Within r²SCAN+rVV10, Li2MgZnP2 (space group I-42d) is found to have a volume of 16.6 A^3/atom.
Within r2SCAN meta-GGA, rhombohedral Pt2B (space group R3m, rhombohedral) is found to have a volume of 12.8 A^3/atom.
Within r2SCAN meta-GGA, orthorhombic W3BC (space group Cmcm, orthorhombic) is found to have a volume of 11.6 A^3/atom.
In the lab, Tb2Ge2O7 (P41212) shows a volume of 13.32 Å³/atom (diffraction). cubic pyrochlore Tb2Ge2O7 was studied in r2SCAN meta-GGA, where its volume equals 11.2 A^3/atom.
Ni2TiIn (space group Fm-3m) was studied in r2SCAN meta-GGA, where its volume equals 13.9 A^3/atom.
Within r²SCAN+rVV10, monoclinic PbSn9O20 (space group P2/c, monoclinic) is found to have a volume of 11.9 A^3/atom.
Within r2SCAN meta-GGA, SrUO4 (space group Cmmm) is found to have a volume of 16.4 A^3/atom.
Within r2SCAN meta-GGA, cubic TiSnF6 (space group P2_13, cubic) is found to have a volume of 16.2 A^3/atom.
rhombohedral Cs9Ag3As2I6 (space group R-3m, rhombohedral) was studied in r²SCAN+rVV10, where its volume equals 41.9 A^3/atom.
Within HSE06+D3, Rb2BaO2 (space group P212121) is found to have a volume of 23.2 A^3/atom.
Within r²SCAN+rVV10, rhombohedral SrSnSe2 (space group R-3m, rhombohedral) is found to have a volume of 29.1 A^3/atom.
tetragonal Ag2BeSiO4 (space group I-42d, tetragonal) was studied in r2SCAN meta-GGA, where its volume equals 11.8 A^3/atom.
triclinic RhGe16F31 (space group P1, triclinic) was studied in r²SCAN+D4, where its volume equals 16.3 A^3/atom.
trigonal LaTh2SbTe2 (space group P-3m1, trigonal) was studied in r²SCAN+rVV10, where its volume equals 32.3 A^3/atom.
rhombohedral NaBaBi(BO3)2 (space group R-3, rhombohedral) was studied in r²SCAN+rVV10, where its volume equals 13.5 A^3/atom.
tetragonal V3W2Bi2 (space group I4/mmm, tetragonal) was studied in r2SCAN meta-GGA, where its volume equals 19.1 A^3/atom.
triclinic VMoO5(OH) (space group P-1, triclinic) was studied in r²SCAN+D4, where its volume equals 11.4 A^3/atom.
Within r2SCAN meta-GGA, monoclinic Ti4VN5 (space group C2/m, monoclinic) is found to have a volume of 9.4 A^3/atom.
cubic CaTaN2 (space group Fd-3m, cubic) was studied in r2SCAN meta-GGA, where its volume equals 12.0 A^3/atom.
Within r2SCAN meta-GGA, tetragonal Zr2Co3Sn2 (space group P-4m2, tetragonal) is found to have a volume of 17.0 A^3/atom.
Within HSEsol, orthorhombic MgAl3GeN5 (space group Cmc2_1, orthorhombic) is found to have a volume of 10.7 A^3/atom.
orthorhombic Li3NbSe4 (space group Pna2_1, orthorhombic) was studied in r²SCAN+rVV10, where its volume equals 24.4 A^3/atom.
PrSi (space group I41/amd) was studied in revTPSS, where its volume equals 24.1 A^3/atom.
tetragonal Mg2Ti3Pd17Au6 (space group P4/mmm, tetragonal) was studied in r2SCAN meta-GGA, where its volume equals 15.5 A^3/atom.